Compound; Symmetry; Case; measured; Functional; Remark; Result
Au2In; P63/mmc; -; -; r²SCAN; -; density of states within about 0.2 eV of the Fermi energy 0.252 states/eV per atom
rhombohedral Y2Ni3SbCl; R3m, #160; -; -; MS2; -; density of states within about 0.2 eV of the Fermi energy 0.636 states/eV per atom
rhombohedral scandium orthoaluminate; R3c, #161; biaxial ε∥ = +1.6%, (0001) plane; unstrained ScAlO3 (Pnma): volume 9.30 Å³/atom (293 K, diffraction); PET-OMat-S (machine-learned potential); -; cell volume per atom 10 Å³ per atom
monoclinic Ga4Al2SbPAs4; C2, #5; biaxial ε∥ = +2%, (001) plane; -; GFN1-xTB (tight binding); -; "strain energy 4.630 meV atom⁻¹; mean biaxial stress (tension positive) 1.525 GPa"
Sr2ZrRuO6; C2/m; -2.4% uniaxial strain along [001]; -; SevenNet-0 (machine-learned potential); -; "strain energy 4.181 meV atom⁻¹; uniaxial normal stress (compression negative) -4.077 GPa"
trigonal InGaAl4N6; P3m1, #156; at p = 7.5 GPa; -; PBEsol; -; cell volume per atom 11 Å³ per atom
PbSiCSn; -; two-dimensional crystal; -; r²SCAN; -; density of states within about 0.2 eV of the Fermi energy 0.238 states/eV per atom
PdAg5Sn2; Pmm2; +1% biaxial strain in the (100) plane; -; MACE-MPA-0 (machine-learned potential); -; "strain energy 1.098 meV atom⁻¹; mean biaxial stress (tension positive) 0.915 GPa"
tetragonal SrBeTiPb2; P4/nmm, #129; -; -; PBE; -; "mass density 7.454 g/cc; mean nearest-neighbour (NN) spacing 2.853 Å; cell parameter a 4.598 Å; cell parameter along the c axis 11.78 Å; mean Sr-site bond distance (CN = 16) 3.614 Å"
orthorhombic MnFe2Ni3; Pmmm, #47; -; -; MACE-MPA-0 (machine-learned potential); -; enthalpy of formation 0.0 eV/atom
monoclinic Be3CdO4; Pm, #6; -; -; HSE06@PBE; -; calculated lowest direct bandgap 3.395 eV
hexagonal VMoN2; P-6m2, #187; -; -; SevenNet-0 (machine-learned potential); -; cell volume per atom 9 Å³ per atom
SrLa2SnO6; P21/c; -; -; PBE; doubtful; directionally averaged hole effective mass (harmonic mean) 1.797 m_e
monoclinic AgCuAl2; P2/m, #10; biaxial ε∥ = +1.2%, (001) plane; -; PET-OMAD-S (machine-learned potential); -; "strain energy 2.141 meV atom⁻¹; mean biaxial stress (tension positive) 1.893 GPa"
monoclinic HfZrNb2O8; P2/m, #10; uniaxially strained by +1.5% along [010]; -; PBE; doubtful: the average over energy may be far from the value at the Fermi level itself, and can even change the other way; density of states within about 0.4 eV of the Fermi energy 0.637 states/eV per atom
SrPbSn2O6; Pmm2; -; -; PBE; -; electron effective mass m* 0.23 m_e